Simulation summary

Q: What does PBE give for B substituting for Ge in Si4GeC3 [P-43m] (1 in 4)?
A: The lattice constant a is 4.626 Å, the mean distance from the doped site to its 4 nearest neighbours is 1.928 Å and the change in volume per atom is -3.759 %.

Task: estimate the PBEsol result for CaY2Te3Se [Pm, #6].
Answer: mean distance from Te to its 4 nearest neighbours 3.056 Å and mean distance from Se to its 4 nearest neighbours 2.907 Å

Task: estimate the LDA result for a nanosheet of ordered In0.5Ga0.5Se [Pm, #6] (1 monolayer) (remark: doubtful: it includes the strain energy of another functional's geometry).
Answer: formation energy -0.47 eV/atom

Task: estimate the HSE06@PBE result for a nanosheet of ordered In0.5Ga0.5S [R3m, #160] (thickness of 2 layers) (remark: doubtful).
Answer: electron affinity 3.99 eV

Q: What does PBE give for Cu3Au-type PtCu3 (remark: doubtful)?
A: The mean Fermi velocity is 5.367 10⁵ m/s.

Q: What does PBE+D3 give for the (110) surface of ZnTe [F-43m] (8.7 Å film)?
A: The calculated band gap is 1.83 eV.
Experiment gives bulk ZnTe (sphalerite, F-43m) a band gap of 2.25 eV (at Γ).

Q: What does r2SCAN give for α-potassium hydrogen difluoride?
A: The lattice constant a is 5.614 Å and the lattice constant c is 6.728 Å.
Measurements on it find a = 5.68, c = 6.82 Å (F5_2 type).

Q: What does rev-vdW-DF2 give for a nanosheet of orthorhombic germanium monoselenide (thickness of 3 layers) (remark: doubtful)?
A: The cleavage energy is 0.46 J/m2.

Task: estimate the r2SCAN result for zinc difluoride [Fm-3m, #225].
Answer: volume 10.3 Å³/atom
Measurements on ZnF2 (P42/mnm) find a volume of 11.55 Å³/atom (diffraction).

Q: What does r2SCAN give for the (100) surface of ZrTiO4 [Pmn21] (5.8 Å film) (remark: doubtful: it includes the strain energy of another functional's geometry)?
A: The surface energy is 0.42 J/m2.

Q: What does rSCAN give for Ti2GeO6 [C222, #21] (remark: doubtful)?
A: The hole mass (harmonic mean over directions) is 2.321 m_e.

Q: What does SevenNet-l3i5 (machine-learned potential) give for Si6Ge5C [P1, #1]?
A: The volume is 21.0 Å³/atom.

Task: estimate the WC result for the Zr-V compound ZrV2 [I4_1/amd, #141] (+2.4% biaxial strain in the (001) plane).
Answer: density of states within about 0.4 eV of the Fermi level 1.831 states/eV per atom

Task: estimate the PBEsol result for the (001) surface plane of NaCl-type indium monotelluride (15.7 Å slab).
Answer: calculated band gap 0.00 eV
In experiments on bulk InTe (tetragonal TlSe-type, I4/mcm), the band gap is 0.4 eV (77 K, scanning tunnelling spectroscopy).

Task: estimate the SCAN result for the (001) surface plane of rock-salt ytterbium monosulfide (17.0 Å slab) (remark: doubtful: it includes the strain energy of another functional's geometry).
Answer: surface energy 0.64 J/m2

Task: estimate the RPBE+D3 result for the (10-10) surface plane of zincite (zinc(II) oxide) (11.2 Å slab).
Answer: ionization energy 5.58 eV
As measured, it has an ionisation energy of 7.82 eV ((10-10) face).

Q: What does MACE-MPA-0 (machine-learned potential) give for the (11-20) surface plane of scandium aluminate [R3c, #161] (10.1 Å slab)?
A: The surface energy is 1.42 J/m2.

Task: estimate the r2SCAN+rVV10 result for the (110) surface plane of beta-mercuric sulfide [F-43m, #216] (12.5 Å slab) (remark: doubtful: it includes the strain energy of another functional's geometry).
Answer: surface energy 0.33 J/m2

Q: What does optB86b-vdW give for a nanosheet of V2TaNbAs4Br4 (remark: doubtful)?
A: The work function is 4.14 eV.

Task: estimate the PBE result for the (010) surface plane of Nb-Pt compound NbPt2 [Immm, #71] (4.0 Å slab) (remark: doubtful: it includes the strain energy of another functional's geometry).
Answer: surface energy 2.52 J/m2

Q: What does PBEsol give for the (110) surface plane of Fe-Co-Al compound Fe2CoAl [P4/mmm, #123] (5.7 Å slab)?
A: The density of states within about 0.2 eV of the Fermi level is 1.086 states/eV per atom, the spin polarisation near the Fermi level is -59.99 % and the largest spin moment on one atom is 2.468 μB.

Task: estimate the PBE result for the (100) surface plane of Pd-Au compound PdAu3 [C2/m, #12] (14.1 Å slab).
Answer: mean distance to the nearest neighbour 2.860 Å, distance between the film's outermost nuclei 11.87 Å and shortest distance between two atoms 2.832 Å

Task: estimate the PBE result for the (100) surface plane of In2GaAsSb2 [Imm2, #44] (8.9 Å slab).
Answer: electron affinity 3.87 eV

Task: estimate the PBE0@PBE result for a nanosheet of 1T-hafnium diselenide [P-3m1, #164] (thickness of 2 layers).
Answer: ionization energy 6.26 eV